Calculated properties

compound & symmetry & system & experiment & theory & remark & result \\
\hline
BaPdCdGa & R3m & +1% uniaxial strain along [0001] & - & PET-OMAD-S (machine-learned potential) & without LO-TO splitting & top zone-centre optical mode 177 1/cm \\
K3NaTe2 & P-4m2 & - & - & optB88-vdW & - & ΔE_f -1.1 eV/atom \\
Ca2SnS3 & P-3m1 & - & - & MACE-MPA-0 (machine-learned potential) & - & second-order elastic constant C44 42.02 GPa; Voigt-Reuss-Hill Poisson ratio ν_VRH 0.256; v_L (polycrystal) 5.494 km s⁻¹; transverse wave speed c_T in a polycrystalline solid 3.148 km s⁻¹; Debye temperature (elastic) 359.3 K \\
AlP & I4/m & at 1 GPa & - & SOGGA & - & N(E) within ~0.2 eV of E_F 0.325 states/eV per atom \\
ScPdAg & Cmcm & on the lattice of ScPdZn & - & DFT (r2SCAN) & - & avg. NN distance r_NN 2.676 Å; ⟨d_NN⟩ (Ag site, 12-fold coordination) 2.891 Å \\
LaZnGa & Imm2 & - & - & r2SCAN+D3(BJ)+SOC & - & N(E) within ~0.2 eV of E_F 0.442 states/eV per atom \\
ZnS & R3m & +4.5% biaxial strain in the (0001) plane & unstrained ZnS (16-layer polytype, P63mc): volume = 19.78 Å³/atom (diffraction) & hybrid DFT (HSE06) & - & cell volume per atom 21 A^3/atom \\
Ca3MgO & Pm-3m & - & - & DFT-PBEsol & - & room-temperature resistivity 21 μΩ cm \\
CsAg2TlCl4 & P2/m & - & - & DFT-PBEsol & doubtful & hole conductivity effective mass (directional harmonic mean) 1.202 mₑ \\
Mg3GeN3 & R-3 & - & - & DFT-PBEsol & - & electron band mass 1.04 mₑ \\
Rb3Al2GaBi3H3 & R3 & +2% uniaxial strain along [1-100] & - & GW (G0W0@r2SCAN) & - & computed E_gap 0.9 eV \\
CoNi3S4 & P-43m & - & - & DFT-PBEsol & without LO-TO splitting & top zone-centre optical mode 365 1/cm \\
ScGa2AlN4 & Amm2 & - & - & MACE-MPA-0 (machine-learned potential) & without LO-TO splitting & top zone-centre optical mode 659 1/cm \\
Pb2HgZnS4 & P3m1 & - & - & DFT-PBEsol & - & cell volume per atom 27 A^3/atom \\
Gd3RbNa2S6 & C2/m & - & - & DFT-PBEsol & - & lowest zone-centre optic mode frequency (negative when imaginary) 73.73 1/cm \\
Sn3C5 & P-43m & - & - & DFT-PBEsol & - & computed E_gap 0.0 eV \\
Ca4Bi2O & I4/mmm & - & - & BLYP & - & lowest zone-centre optic mode frequency (negative when imaginary) -42.80 1/cm \\
InNbO3 & P4mm & - & - & SevenNet-0 (machine-learned potential) & - & cell volume per atom 17 A^3/atom \\
Co4Ga3Ge & P4/mmm & +0.5% uniaxial strain along [110] & - & DFT (r2SCAN) & - & lowest zone-centre optic mode frequency (negative when imaginary) 67.12 1/cm \\
TaTiCN & Pmn2_1 & - & - & DFT (r2SCAN) & - & room-temperature resistivity 34 μΩ cm \\
In4NAs3 & R3m & -2.4% biaxial strain in the (0001) plane & - & DFT (r2SCAN) & - & out-of-plane strain normal to (0001) 1.551 % \\
TiSnTe & P4/nmm & - & - & DFT (r2SCAN) & doubtful & basal-plane ρ_e-ph at 300 K 42.71 μΩ cm; c-axis resistivity due to electron-phonon scattering at 300 K 475.9 μΩ cm; dimensionless electron–phonon coupling λ_el-ph 0.150; electronic MFP λ_e (T = 300 K) 6.917 nm \\
HfPtGe & P6_3mc & - & - & PET-MAD-S 1.6 (machine-learned potential) & - & ΔE_f -1.0 eV/atom \\
Ni2AuGa & P4/mmm & +2.4% biaxial strain in the (001) plane & - & r2SCAN+rVV10 & - & computed E_gap 0.0 eV \\